Simulation summary

Q: What does MS2 give for zinc-blende indium monoantimonide (F-43m, No. 216)?
A: The volume is 34.6 Å³/atom.
When it is measured, the volume is 33.98 Å³/atom (diffraction).

Task: estimate the DFT-PBEsol result for TiV<sub>6</sub>Ga (Amm2, No. 38) (remark: without LO-TO splitting).
Answer: top optical phonon 314 cm-1

Q: What does EAM (force field) give for TaW3Mo4 (Pmmm) (-0.75% biaxial strain in the (100) plane)?
A: The volume is 15.9 Å³/atom.

Task: estimate the DFT-PBEsol result for Sc<sub>6</sub>InGaN<sub>8</sub> (R3m, No. 160).
Answer: hole mass (harmonic mean over directions) 0.626 m_e, shear modulus (Hill average) 129.1 GPa, Young's modulus (Hill average) 321.4 GPa, elastic constant C11 412.4 GPa and elastic constant C12 122.8 GPa

Task: estimate the DFT-r2SCAN result for ZrAuCu (I4mm, No. 107).
Answer: density of states within about 0.2 eV of the Fermi level 0.526 states/eV per atom, mean Fermi velocity 2.314 10⁵ m/s, shear modulus (Hill average) 36.39 GPa, Young's modulus (Hill average) 100.9 GPa, elastic constant C11 158.3 GPa and elastic constant C12 146.5 GPa

Q: What does DFT-HSE06 give for CaCd<sub>2</sub>Zn<sub>2</sub>Te<sub>5</sub> (R3m, No. 160) ([0001] axis strained uniaxially by -1.5%)?
A: The calculated band gap is 1.59 eV.

Q: What does DFT (LDA) give for barium aluminum niobate (Fm-3m, No. 225) (P = 1.5 GPa)?
A: The volume is 12.2 Å³/atom.

Task: estimate the optB88-vdW result for NiCuGaAl (F-43m, No. 216).
Answer: density of states within about 0.2 eV of the Fermi level 0.233 states/eV per atom and mean Fermi velocity 10.64 10⁵ m/s

Task: estimate the rigid-ion Morse (force field) result for strontium zincate (R-3m, No. 166) (remark: doubtful: it relaxed to a cell whose proportions differ from the given one's by over 8%).
Answer: lowest optical phonon at the zone centre (negative if imaginary) -81.77 cm⁻¹

Q: What does rigid-ion Morse (force field) give for delafossite copper aluminum dioxide (R-3m, No. 166) (under biaxial strain of -3% in the (11-20) plane)?
A: The energy relative to the unstrained cell is 33.51 meV/atom and the mean in-plane stress, positive in tension is -19.33 GPa.

Task: estimate the DFT-HSE06 result for MgZnCdSe2Te (Cm).
Answer: density 4.780 g/cm³, mean distance to the nearest neighbour 2.575 Å, lattice constant a 22.41 Å, lattice constant b 4.289 Å, lattice constant c 7.464 Å and β of the conventional cell 109.2 °

Q: What does DFT (LDA) give for Lu<sub>2</sub>SiSe (P4/mmm, No. 123)?
A: The energy of formation is -1.27 eV/atom.

Task: estimate the DFT-r2SCAN result for potassium diiodoaurate(I) (C2/m, No. 12) (in the unit cell of TlAuI<sub>2</sub>).
Answer: mean distance to the nearest neighbour 2.720 Å and mean distance from the K site to its 2 nearest neighbours 3.193 Å

Q: What does HSE12s give for MgIn2SnN4 (I-42m) (on the lattice of MgGa2SnN4) (remark: without LO-TO splitting)?
A: The top optical phonon is 794 cm-1.

Task: estimate the WC result for Rb2Cu2SeTe (P-6m2).
Answer: volume 28.0 Å³/atom

Task: estimate the DFT-r2SCAN result for Y<sub>3</sub>RhAl<sub>3</sub>Ge<sub>2</sub> (P-62m, No. 189).
Answer: density of states within about 0.2 eV of the Fermi level 0.274 states/eV per atom